cubic YRhPdZn [F-43m] by HSE06 (remark: without LO-TO splitting) → top optical phonon 189 cm-1
β-tellurium trioxide, (11-20) plane strained biaxially by -4.5% by r2SCAN+D3(BJ) → energy relative to the unstrained cell 55.69 meV/atom, mean in-plane stress, positive in tension -18.72 GPa
BaLuO6Br [P312] by TASK → mean electron mass 1.05 m_e
monoclinic silver indium telluride (AgInTe2) [C2] by r2SCAN → lattice constant a 6.430 Å, lattice constant b 6.425 Å, lattice constant c 6.595 Å, density 5.826 g/cm³, mean distance to the nearest neighbour 2.796 Å, mean distance from In to its 4 nearest neighbours 2.831 Å; vs experimental value: AgInTe2 (chalcopyrite, I-42d): density 6.12 g/cm³ (X-ray)
hexagonal dipotassium ditelluride (KTe) [P63/mmc] by r2SCAN → volume 42.1 Å³/atom; vs experimental value: volume 42.70 Å³/atom (diffraction)
rhombohedral Ti3Al2 [R-3m] by EAM (force field) (remark: without LO-TO splitting) → top optical phonon 257 cm-1
orthorhombic WAlSe3S [Amm2] by SevenNet-l3i5 (machine-learned potential) → energy of formation -0.38 eV/atom
tetragonal TiAlSb [P4/nmm] by PBEsol → elastic constant C33 144.6 GPa, elastic constant C44 34.65 GPa, Drude plasma energy (mean over directions) 4.359 eV, Drude plasma energy (in the basal plane) 4.812 eV, Drude plasma energy (along c) 3.269 eV, resistivity times mean free path, ρλ (mean over directions) 11.10 10⁻¹⁶ Ω m²
rock-salt indium monoselenide by LDA (remark: doubtful) → energy relative to the R3m structure 33.70 meV/atom
chalcopyrite LiInTe2 [I-42d], +2.4% biaxial strain in the (110) plane by PBEsol+D3(BJ) → calculated band gap 1.39 eV; vs experimental value: unstrained LiInTe2 (chalcopyrite, I-42d): band gap 1.46 eV
trigonal GaB2As2Sb [P3m1] by PBEsol (remark: without LO-TO splitting) → top optical phonon 651 cm-1
cubic TaRuPt4 [F-43m] by r2SCAN → bulk modulus 255 GPa
monoclinic ScIn2GaN4 [C2/m], (010) plane strained biaxially by -1.5% by r2SCAN → volume 11.3 Å³/atom
Zr2InN MAX phase, (0001) plane strained biaxially by +1.5% by PBEsol → volume 17.3 Å³/atom
rhombohedral NaTaN2 [R-3m], at 7.5 gigapascals by SCAN → volume 11.2 Å³/atom
tetragonal CaGeP2 [I-42d] by DSH → calculated band gap 1.66 eV
orthorhombic RbO2Cl [Cmcm], strained +1.8% in shear between [001] and [100] by r2SCAN+D4 → static permittivity 5.5
trigonal Mo2SnS2Se4 [P3m1] by LDA → volume 20.7 Å³/atom
trigonal CaCoPtO6 [P312] by PET-OMat-S (machine-learned potential) → volume 12.5 Å³/atom
BC8 silicon, under biaxial strain of +1.5% in the (110) plane, other dimensions fixed by LAK → calculated band gap 0.00 eV; vs experimental value: unstrained Si (Ia-3): band gap 0.03 eV (far-infrared transmission)
trigonal MgAu2ZnIn [P3m1] by r2SCAN+SOC → calculated band gap 0.00 eV
monoclinic MgZnHfTiN4 [P2/m], (001) plane strained biaxially by +1.2% by PBEsol → lowest optical phonon at the zone centre (negative if imaginary) -209.5 cm⁻¹
orthorhombic Al4N3P [Pmm2] by PBEsol → density of states within about 0.2 eV of the Fermi level 0.095 states/eV per atom, shear modulus (Hill average) 79.95 GPa, Young's modulus (Hill average) 204.3 GPa, Poisson's ratio (Hill average) 0.277, Vickers hardness (empirical estimate) 12.07 GPa, longitudinal speed of sound in a polycrystal 9.242 km/s
BeAg2GeTe3Se [P1], +3% biaxial strain in the (001) plane by r2SCAN (remark: without LO-TO splitting) → top optical phonon 452 cm-1
monoclinic Nb8Ni3Ru [C2/m], (001) plane strained biaxially by -1% by r2SCAN (remark: without LO-TO splitting) → top optical phonon 262 cm-1
orthorhombic RuPt [Pmma] by HSEsol → calculated band gap 0.00 eV
CaAg5 [F-43m] by PBEsol → phonon-limited resistivity at 300 K 12.4 μΩ cm
monoclinic Ag2NaInI4 [P2/m] by r2SCAN → mean electron mass 0.32 m_e
rhombohedral Gd2B [R-3m] by PBEsol → volume 24.6 Å³/atom
trigonal WV3N4 [P3m1] by HISS+SOC → density of states within about 0.2 eV of the Fermi level 0.264 states/eV per atom
orthorhombic Nb6Cu3Ag [Amm2], (010) plane strained biaxially by -2.25% by r2SCAN → lowest optical phonon at the zone centre (negative if imaginary) 48.06 cm⁻¹
monoclinic In4Al2NSb3As2 [Pm] by r2SCAN → highest zone-centre vibration of the computed cell 491.7 cm⁻¹, energy of mixing from In4Al2NSb5 and In4Al2NAs5 in the Pm structure 1.728 meV/atom